Calculated properties

Zn₂SeTe in I4̄2d; HSE06; atomic volume: 26.0 Å³/atom
Li₂CaY₃S₆ in C2/m; r²SCAN; atomic volume: 21.0 Å³/atom
MgHg₂Zn₂Te₅ in R3m; GGA-PBEsol; atomic volume: 31.5 Å³/atom
ZrTiGe in I4/mmm; PET-OMat-S (machine-learned potential); atomic volume: 18.2 Å³/atom
Nb₂V₂N₅ in Cm; r²SCAN; atomic volume: 10.3 Å³/atom
Mg2Hg2Se3S in Pm; GGA-PBEsol; atomic volume: 26.6 Å³/atom
Ba2CaS3 in Immm; PET-MAD-S 1.6 (machine-learned potential); atomic volume: 29.8 Å³/atom
In₂BiSb in P4mm; GGA-PBEsol; atomic volume: 28.4 Å³/atom
MoNi₂Zn in P4/mmm; r²SCAN+rVV10; atomic volume: 12.1 Å³/atom
LaTiIr2Ga in I-4m2; PET-OMat-S (machine-learned potential); atomic volume: 19.6 Å³/atom
Rh2NiAl4 in R-3m; GGA-PBEsol; atomic volume: 14.1 Å³/atom
MgSnO3 in Cmcm; HSE06; atomic volume: 10.8 Å³/atom
cubic HgF₂; vdW-DF; atomic volume: 15.6 Å³/atom; vs experiment: volume = 14.17 Å³/atom (diffraction)
Ca2AgC in Cmcm; r²SCAN; atomic volume: 21.8 Å³/atom
InSnSb in P6₃mc; r²SCAN; atomic volume: 29.9 Å³/atom
PtCoRh₃Ni₃ in Pmm2; r²SCAN; atomic volume: 12.7 Å³/atom
wolframite InTaO₄; TM; atomic volume: 12.2 Å³/atom; vs experiment: volume = 11.98 Å³/atom (diffraction)
Sc5Ru4Pt in P4/mmm; r²SCAN; atomic volume: 16.5 Å³/atom
La₄Y₂Sn₃N₂ in Imm2; GGA-PBEsol; atomic volume: 27.2 Å³/atom
RbHS in P21/m; r²SCAN; atomic volume: 26.6 Å³/atom
In₄Al₄N₂As₅P in Cm; GGA-PBEsol; atomic volume: 21.3 Å³/atom
Zn3Se2S in I-4m2; Stillinger-Weber (force field); atomic volume: 21.9 Å³/atom
Sr₄Mg₃Zn₂ in C2/m; PET-OMat-S (machine-learned potential); atomic volume: 33.7 Å³/atom
Cs2CdAsH in P21/m; r²SCAN; atomic volume: 34.9 Å³/atom
LiAl₃Cu₁₂ in Im3̄m; r²SCAN; atomic volume: 12.0 Å³/atom
Mg₂Y₃Sc in P4/mmm; MACE-MPA-0 (machine-learned potential); atomic volume: 28.1 Å³/atom
Ti₁₂Zn₃Sn in Im3̄m; SG4; atomic volume: 16.0 Å³/atom
NbAu₂ in Cmmm; BEEF-vdW; atomic volume: 17.9 Å³/atom; vs experiment: NbAu2 (P6/mmm): volume = 16.69 Å³/atom (diffraction)
Pd3Cu5 in Cmmm; PET-OMAD-S (machine-learned potential); atomic volume: 12.6 Å³/atom
MgCuP in P4/nmm; r²SCAN; atomic volume: 15.0 Å³/atom
TiP in I41md; GGA-PBEsol; atomic volume: 15.1 Å³/atom
La₄RuCu₂Au in Pmm2; HSE06; atomic volume: 25.9 Å³/atom